At the optB86b-vdW level, ZrMoN2 [P-3m1] (+3% biaxial strain in the (11-20) plane) shows a theoretical electronic band gap of 0.00 eV.
At the PBE+D3 level, In4Al3P3As4 [R3m] (+0.5% biaxial strain in the (0001) plane) shows a theoretical electronic band gap of 0.49 eV.
According to HSE06@PBE, LuNbO$_4$ (lutetium niobate) [P2$_1$] has a theoretical electronic band gap of 4.91 eV.
At the r2SCAN meta-GGA level, SnPtS$_4$ [C2/m] (+2% biaxial strain in the (100) plane, other dimensions held) shows a theoretical electronic band gap of 0.72 eV.
At the WC level, berlinite (aluminium phosphate) [P3$_1$21] (+3% uniaxial strain along [11-20]) shows a theoretical electronic band gap of 5.69 eV. When unstrained AlPO4 (phase not stated) is measured, the optical gap is 8.1 eV.
At the SCAN level, InAlAsSb [Pmm2] shows a theoretical electronic band gap of 0.38 eV.
According to PBE0@PBE, MgZnO2 [P3m1] (-2% biaxial strain in the (10-10) plane) has a theoretical electronic band gap of 5.03 eV. Measurements on Mg0.5Zn0.5O (alloy) find a band gap of 4.5 eV (film).
According to optB88-vdW, YAgO$_2$ [P6$_3$/mmc] (+1.2% biaxial strain in the (0001) plane) has a theoretical electronic band gap of 2.54 eV.
According to r2SCAN meta-GGA, TaWCo6 [P4/mmm] (-3.6% biaxial strain in the (001) plane) has a theoretical electronic band gap of 0.00 eV.
According to r2SCAN meta-GGA, V$_4$GaSe$_8$ [F$\bar{4}$3m] (on the lattice of V4GaS8) has a theoretical electronic band gap of 0.00 eV. Experimentally, unstrained V4GaSe8 (cubic lacunar spinel, F-43m) has a band gap of 0.17 eV (single crystal, 300 K, infrared reflectivity).
At the mBJ level, Li$_2$HfO$_3$ (lithium hafnate) [C2/c] shows a theoretical electronic band gap of 6.11 eV.
At the HSE06 hybrid DFT level, TiCrS4 [P-6m2] (remark: doubtful) shows a theoretical electronic band gap of 0.35 eV.
According to LDA (VWN), 2H-WS2 [P63/mmc] has a theoretical electronic band gap of 0.93 eV. As measured, WS2 (P63/mmc) has a band gap of 1.35 eV (2H).
At the WC level, A7 antimony (+2.25% biaxial strain in the (0001) plane) shows a theoretical electronic band gap of 0.00 eV. Experiment gives unstrained Sb (amorphous) a band gap of 0.1 eV.
At the HSE06 hybrid DFT level, layered hexagonal scandium mononitride shows a theoretical electronic band gap of 1.52 eV. Experiment gives ScN (Fm-3m) a band gap of 0.9 eV.
At the HSEsol level, SiO2 [Ima2] (+1% biaxial strain in the (001) plane) shows a theoretical electronic band gap of 7.43 eV. Experiment gives unstrained SiO2 (quartz, P3121) a band gap of 9.3 eV (single crystal, 298 K, indirect).
At the r2SCAN meta-GGA level, TiSnSi$_2$O$_8$ [P3] (at 1.5 GPa) shows a theoretical electronic band gap of 4.33 eV.
At the HSEsol level, In$_3$GaS$_6$ [R3] (-3% biaxial strain in the (0001) plane) shows a theoretical electronic band gap of 1.38 eV.
According to PBE+D3, MgZn$_5$O$_6$ [Cm] (+2.4% uniaxial strain along [100], other dimensions held) has a theoretical electronic band gap of 1.19 eV.
According to DFT-LDA, TiMo$_2$Co$_2$Si$_3$ [Cmcm] (at 6 GPa) has a theoretical electronic band gap of 0.00 eV.
At the HSE06@PBE level, InGa7P5As3 [Cm] (-1% uniaxial strain along [010]) (remark: doubtful: the k-mesh, or the interpolation on it, may be too coarse) shows a theoretical electronic band gap of 1.56 eV.
According to PBE0, Mg$_4$AsI$_5$ [P$\bar{6}$2m] has a theoretical electronic band gap of 2.57 eV.
At the GGA-PBEsol level, HfCoPdSi$_2$ [Cmme] shows a theoretical electronic band gap of 0.00 eV.
According to DFT-LDA, ScTiCu$_2$ [P4/mmm] (-1.2% biaxial strain in the (001) plane) has a theoretical electronic band gap of 0.00 eV.